Ga$_{3}$AlP$_{2}$As$_{2}$ (space group No. 2) by r²SCAN => average volume per atom 21.9 Å3/atom
Nb$_{2}$Ru$_{2}$C$_{3}$ (space group No. 2) by r²SCAN => average volume per atom 11.9 Å3/atom
barium magnesium fluoride (space group No. 63) by HSE => average volume per atom 14.6 Å3/atom [experimental value: BaMgF4 (Cmc21): volume = 14.53 Å³/atom (250 K, diffraction)]
Ni$_{2}$Pd$_{2}$Ru$_{4}$Si$_{5}$Ge$_{3}$ (space group No. 8) by GGA-PBEsol => average volume per atom 13.7 Å3/atom
Sn$_{2}$Ni$_{4}$Sr (space group No. 140) by r²SCAN => average volume per atom 16.9 Å3/atom
Ni5GaAs (space group P4/mmm) by GGA-PBEsol => average volume per atom 11.8 Å3/atom
Au5Zn4Ge (space group P4/mmm) by r²SCAN => average volume per atom 16.2 Å3/atom
SrScAgTe3 (space group P21/m) by PET-OMat-S (machine-learned potential) => average volume per atom 30.2 Å3/atom
cesium nickel bromide (space group No. 194) by SevenNet-l3i5+D3(BJ) (machine-learned potential) => average volume per atom 30.1 Å3/atom [experimental value: volume = 29.66 Å³/atom (100 K, diffraction)]
ZrFeCo4 (space group F-43m) by MACE-MPA-0 (machine-learned potential) => average volume per atom 13.0 Å3/atom
Pd6Au4MgAl (space group Amm2) by PET-OMat-S (machine-learned potential) => average volume per atom 16.1 Å3/atom
CuPt$_{3}$Co$_{2}$ (space group No. 123) by EAM (force field) => average volume per atom 12.9 Å3/atom
hafnium monosilicide (space group No. 225) by r2SCAN-L => average volume per atom 19.1 Å3/atom [experimental value: HfSi (Pnma): volume = 16.97 Å³/atom (diffraction)]
Ru4Co4Au (space group I4/mmm) by MACE-MPA-0 (machine-learned potential) => average volume per atom 13.2 Å3/atom
Zn$_{6}$S$_{5}$Se (space group No. 5) by HSE => average volume per atom 20.5 Å3/atom
Al$_{2}$IrLa (space group No. 63) by GGA-PBEsol => average volume per atom 20.1 Å3/atom